Experiment gives SnCsClBr2 (alloy, Pm-3m) a band gap of 2.1 eV (diffuse reflectance). SnCsClBr2 in Pmmm was studied in DFT (PBEsol), where its theoretical band gap equals 1.7 eV.